SnLi4O4 [No. 87]
functional: PBEsol
formation enthalpy: -1.79 eV atom⁻¹

PtSSe [C2/m], -0.8% biaxial strain in the (001) plane
functional: LDA
remark: doubtful
DOS within ~0.2 eV of E_F: 0.182 states/eV per atom

B2 FeCo [No. 221]
functional: PET-OMat-S (machine-learned potential)
relative total energy (C2/m phase taken as zero): -37.95 meV per atom

C, sheet, +1% uniaxial strain in its plane, at right angles to a shortest lattice vector
functional: PBEsol
remark: doubtful: the k-mesh, or the interpolation on it, may be too coarse
mean nearest-neighbor separation: 1.422 Å
d_min(C–first shell): 1.422 Å
longest C–neighbour distance in the first coordination sphere: 1.434 Å
lateral strain ε_lat (in-plane): -0.245 %

cubic SrTiO3 [Pm-3m], at 1.5 GPa
functional: PBE
average electronic part of the relative permittivity: 6.202
mean long-wavelength refractive index: 2.490
linear birefringence (e-ray index minus o-ray index): 0.000
measured: SrTiO3 (Pm-3m) at ambient pressure: refractive index 2.4028 (at 600 nm); SrTiO3 (perovskite, Pm-3m) at ambient pressure: electronic permittivity 5.2; SrTiO3 (phase not stated) at ambient pressure: size of the birefringence 0.001 (single crystal, 99% 18O-substituted, ferroelectric, approximate low-temperature maximum, zero field, rotating analyzer)

NbLi4KO5 [No. 2], (001) biaxial strain, ε = +3%
functional: PBEsol
remark: doubtful
hole conductivity effective mass (directional harmonic mean): 3.008 m_e

GaAlCu2O4 [No. 164]
functional: MACE-MPA-0 (machine-learned potential)
remark: without LO-TO splitting
highest phonon wavenumber at q = 0 (without LO–TO splitting): 724 cm^-1

kesterite Cu2ZnSnSe4 [I-4], +1.2% biaxial strain in the (001) plane
functional: PET-MAD-S 1.6 (machine-learned potential)
mean atomic volume: 23.4 A^3/atom
measured: unstrained Cu2ZnSnSe4 (I-42m): volume 22.93 Å³/atom (diffraction)

argutite (germanium oxide), (001) biaxial strain, ε = +0.5%
functional: PBE+D3(BJ)-ATM
mean atomic volume: 9.7 A^3/atom
measured: unstrained GeO2 (P42/mnm): volume 9.23 Å³/atom (diffraction)

C2S [No. 164]
functional: MACE-MPA-0 (machine-learned potential)
formation enthalpy: -3.09 eV atom⁻¹
measured: Ca2SiO4 (β, P21/c): formation enthalpy -2307.5 kJ/mol

beta-gallium(II) selenide [No. 194], (0001) biaxial strain, ε = +1%
functional: SevenNet-l3i5+D3(BJ) (machine-learned potential)
energy difference ΔE with respect to the unstrained lattice: 1.661 meV per atom
⟨σ_∥⟩ (tension positive): 1.056 GPa

NbOCl3 [P42/mnm], at 1.5 GPa
functional: HSE06@PBE
calculated band gap: 3.95 eV

rock-salt SnS [Fm-3m]
functional: WC
VRH shear modulus G: 34.17 GPa
Hill-averaged Young's modulus: 87.04 GPa
single-crystal elastic constant C11: 156.7 GPa
single-crystal elastic constant C12: 17.82 GPa
single-crystal elastic constant C44: 20.34 GPa
Poisson's ratio from the Hill-averaged bulk and shear moduli: 0.274
measured: SnS (Pnma): shear modulus 14.5 GPa (ultrasonic pulse echo), Young's modulus 39.6 GPa (ultrasonic pulse echo), Poisson's ratio 0.37 (ultrasonic pulse echo)

ReMoS3Se [No. 25]
functional: PBE+D3(BJ)
mean atomic volume: 17.6 A^3/atom

magnesium orthosilicate [No. 164], (10-10) biaxial strain, ε = +3%
functional: PET-OMat-S+D3(BJ) (machine-learned potential)
softest optical mode frequency at q = 0 (negative if unstable): 135.7 cm^-1

β-cobalt aluminide
functional: LAK
remark: doubtful
net magnetization: 0.04 μB per atom